First-principles data

Calculations on VCo2 (Immm) (on the lattice of VPt2) with DFT-r2SCAN (remark: doubtful) yield a Hill-averaged Poisson ratio of 0.054, a speed of sound (longitudinal, polycrystalline) of 4.154 km/s, a polycrystalline transverse sound velocity of 2.852 km/s and a Debye temperature (elastic) of 380.0 K.

With DFT-PBEsol, we obtain for Co1 Pd5 (Cmmm) an atomic volume of 14.0 A^3/atom.

Calculations on A15 Cr$_3$Ge (+1% uniaxial deformation along [111]) with MACE-MPA-0 (machine-learned potential) yield a strain energy E$_s$ of 1.153 meV per atom and a uniaxial stress σ (positive in tension) of 3.076 GPa.

With MACE-MPA-0 (machine-learned potential), we obtain for Pb2Hg2SSe3 (Cm) (remark: doubtful: it relaxed to a cell whose proportions differ from the given one's by over 8%) a wavenumber of the lowest-lying optical phonon at the Brillouin zone centre (negative if imaginary) of -30.25 1/cm.

With DFT-HSE06, we obtain for ZrV2 (P6/mmm) an atomic volume of 16.7 A^3/atom. Experiment gives ZrV2 (Fd-3m) a volume of 17.01 Å³/atom (diffraction).

Calculations on Nb1 Ta1 W6 (P4/mmm) with DFT-PBEsol (remark: doubtful: the k-mesh, or the interpolation on it, may be too coarse) yield a DOS near E$_F$ (about ±0.2 eV) of 0.383 states/eV per atom.

Calculations on Sn1 Ti3 (Pm-3m) ((110) in-plane biaxial strain of -1.2%) with DFT-r2SCAN (remark: doubtful) yield an average band velocity magnitude at E$_F$ of 1.912 10⁵ m/s.

Calculations on As1 Cs1 Na2 (R-3m) with DFT-PBEsol (remark: doubtful: the gap is so narrow that the bands may be crossed or inverted) yield a calculated band gap E$_g$ of 0.11 eV.

With DFT-PBEsol, we obtain for Al2 As2 Ga3 N3 (C2) ((001) in-plane biaxial strain of +3%) (remark: doubtful) a direction-averaged hole mass m$_h$ (harmonic mean) of 0.699 m₀.

With PBEsol+DMFT, we obtain for Co4 Ni1 Pt5 (P4/mmm) (1.5 GPa) a calculated band gap E$_g$ of 0.00 eV.

Calculations on MnNiGe (P63/mmc) with DFT-HSE06 yield a net magnetic moment μ of 1.34 μB/atom.

With DFT-r2SCAN, we obtain for B2 Ti3 Zr1 (P-1) ((100) in-plane biaxial strain of +0.75%) a DOS near E$_F$ (about ±0.4 eV) of 0.704 states/eV per atom, a strain energy E$_s$ of 1.633 meV per atom and a mean in-plane stress σ$_∥$ (positive = tensile) of 2.435 GPa.

With r²SCAN+D3(BJ), we obtain for Bi2 Cu3 K1 Rb2 (R-3m) (remark: doubtful) a conduction-band effective mass of 0.23 m₀.

With PET-OMat-S (machine-learned potential), we obtain for C5 Pb1 Si4 (Cm) a G$_H$ of 149.2 GPa, a VRH Young's modulus of 349.3 GPa, a Hill-averaged Poisson ratio of 0.170, a speed of sound (longitudinal, polycrystalline) of 8.382 km/s, a polycrystalline transverse sound velocity of 5.283 km/s and a Debye temperature (elastic) of 760.6 K.

With SevenNet-l3i5 (machine-learned potential), we obtain for Cl3 K1 Zn1 (Pm-3m) an atomic volume of 24.6 A^3/atom.

Calculations on CsLaTe2 (P63/mmc) with DFT-r2SCAN yield a K$_0$ of 26 GPa.